With GGA-PBEsol, we obtain for Al₂PtCa in R3m (at the lattice parameters of BaPtAl₂) a calculated band gap of 0.0 eV.

With r²SCAN, we obtain for Ti4Pt4GeSi3 in I-42m a lowest optical phonon at the zone centre (negative if imaginary) of 111.6 cm⁻¹, a mean lattice thermal conductivity at 300 K of 23.30 W/(m K), a lattice thermal conductivity across the c axis at 300 K of 23.98 W/(m K), a lattice thermal conductivity along the c axis at 300 K of 21.94 W/(m K) and a mean lattice thermal conductivity at 300 K with a single isotope of each element of 23.92 W/(m K).

With OFR2, we obtain for C15 Co₂Nb ((001) plane strained biaxially by +3%) a calculated band gap of 0.0 eV. Measurements on unstrained Co2Nb (MgCu2 type, Fd-3m) find a band gap of 0 eV (a metal, no gap).

Calculations on AlCuAg in Ama2 with PET-MAD-S 1.6 (machine-learned potential) yield a lowest optical phonon at the zone centre (negative if imaginary) of 81.22 cm⁻¹.

With LDA, we obtain for PbBrI in R-3m (-2% biaxial strain in the (0001) plane) a calculated band gap of 1.8 eV.

Calculations on Pt₅Ru in Cmmm with r²SCAN yield a lowest optical phonon at the zone centre (negative if imaginary) of 97.25 cm⁻¹.

Calculations on MgInGa4O8 in F-43m with MACE-MPA-0 (machine-learned potential) yield a volume of 11 Å³/atom.

With r²SCAN, we obtain for NbTa₂LiO₈ in Cm a volume of 13 Å³/atom.

With r²SCAN, we obtain for tetragonal GaMn₃ (uniaxial [001] strain of -2%) a density of states within about 0.2 eV of the Fermi level of 0.524 states/eV per atom, a mean Fermi velocity of 3.251 10⁵ m/s, a spin polarisation near the Fermi level of -67.28 %, a largest spin moment on one atom of 3.741 μB, an energy relative to the unstrained cell of 1.983 meV/atom and a uniaxial stress, positive in tension of -2.364 GPa. Measurements on unstrained GaMn3 (I4/mmm) find an ordered moment of 3 μB (powder, for Mn, neutron diffraction).

Calculations on LaLi₂NaP₂ in P3̄m1 with LDA yield an electron effective mass of 0.39 m_e.

With r2SCANh+SOC, we obtain for TaLaO₄ in I4₁/a a calculated smallest direct gap of 6.277 eV.

Calculations on Cd₃ZnMg₂Se₃Te₃ in Cm with HISS (remark: without LO-TO splitting) yield a highest zone-center phonon of 247 cm-1.

Calculations on Li2GeSSe2 in Cmc21 with HSE yield a calculated band gap of 2.8 eV.

Calculations on PtLaI in P3̄m1 ((0001) plane strained biaxially by +2.25%) with MGGAC yield a calculated band gap of 1.0 eV.

With GGA-PBEsol, we obtain for In₄RbI₅ in I4/m ((001) plane strained biaxially by +2.25%) (remark: without LO-TO splitting) a highest zone-center phonon of 115 cm-1.

Calculations on Pt₂PdTe₆ in R3̄ with GGA-PBEsol yield a density of states within about 0.4 eV of the Fermi level of 0.439 states/eV per atom, a shear modulus (Hill average) of 36.07 GPa, a Young's modulus (Hill average) of 91.92 GPa, a highest zone-centre vibration of the computed cell of 180.8 cm⁻¹, an energy of mixing from PdTe2 and PtTe2 in the P-3m1 structure of 2.136 meV/atom and a Poisson's ratio (Hill average) of 0.274.